ScAuIn5 in #123, -1% uniaxial strain along [001] by r²SCAN+D3(BJ)-ATM → volume 23.0 Å³/atom
Cu7Au in #187 by DFT (r2SCAN) → volume 12.4 Å³/atom
MgZn3STe3 in #38, +1% uniaxial strain along [100] by DFT (r2SCAN) → volume 27.5 Å³/atom
Y4Hf3Zr3O18 in #8 by SevenNet-0 (machine-learned potential) → volume 14.5 Å³/atom
BaLaMn2S5 in #123, +0.75% biaxial strain in the (001) plane by MACE-MPA-0 (machine-learned potential) → volume 23.3 Å³/atom
ScPd6Si2 in #189 by PET-MAD-S 1.6 (machine-learned potential) → volume 14.9 Å³/atom
Hg2Be3Se5 in #160 by SevenNet-0 (machine-learned potential) → volume 22.3 Å³/atom
ZrTiPd2 in #123, -1.5% biaxial strain in the (001) plane by LAK → volume 17.7 Å³/atom
K2TiN2 in #164, +2.4% biaxial strain in the (0001) plane by r²SCAN+rVV10 → volume 18.9 Å³/atom
PdCu4In3 in #156 by DFT (r2SCAN) → volume 16.9 Å³/atom
SnSe2 in #166, +3% uniaxial strain along [11-20] by vdW-DF-cx → volume 27.6 Å³/atom [expt.: unstrained SnSe2 (P-3m1): volume = 25.64 Å³/atom (diffraction)]
Pb6S5Se in C2/m, +1.6% uniaxial strain along [100] by DFT-PBEsol → volume 26.3 Å³/atom
Ti3V3MoFe in #148 by DFT-PBEsol → volume 14.0 Å³/atom
PbMn2STe2 in #44 by DFT-PBEsol (remark: not the ground state) → volume 30.8 Å³/atom
WMo6 in C2/m, +0.8% biaxial strain in the (001) plane by DFT-PBEsol → volume 15.5 Å³/atom
CsTaCl6 in C2/m by PET-OMat-S (machine-learned potential) → volume 36.9 Å³/atom
Mn4Ni5 in #139 by MEAM (force field) (remark: not the ground state) → volume 11.6 Å³/atom
U3Si2Ge2 in #139 by MACE-MPA-0 (machine-learned potential) → volume 19.9 Å³/atom
HfSn2S4Se2 in #12 by HSE06+D3 → volume 24.3 Å³/atom
Al5P4Sb in #160, +0.75% uniaxial strain along [0001] by hybrid DFT (HSE06) → volume 22.2 Å³/atom
Ni5Si in Pmmn, spins alternating (100) planes by DFT-PBEsol → volume 10.4 Å³/atom
Pd9HfPb2 in #164 by PET-OMat-S (machine-learned potential) → volume 17.0 Å³/atom
In3Ga3PSb5 in #25 by DFT-PBEsol → volume 23.7 Å³/atom
Cu7PtAu in #44 by DFT-PBEsol → volume 12.5 Å³/atom
PtNi2CuCo4 in #99 by MACE-MPA-0 (machine-learned potential) → volume 11.8 Å³/atom
RbKAgAs in #11 by DFT-PBEsol → volume 30.4 Å³/atom
BaSrNi6 in #166, at 6 GPa by DFT-PBEsol → volume 16.9 Å³/atom
LaRhNiSnSb in P4/nmm by DFT-PBEsol → volume 20.1 Å³/atom
C8H6O2 in #14 by HSE06+D3(BJ) → volume 10.3 Å³/atom
Sr2Pt3LiSn4 in #115 by DFT (r2SCAN) → volume 23.3 Å³/atom
Mn2Mo2Cr3Ru in #47 by DFT-PBEsol (remark: doubtful) → volume 12.7 Å³/atom
SrCa3Ir2Ag2N2 in #51 by DFT (r2SCAN) → volume 20.0 Å³/atom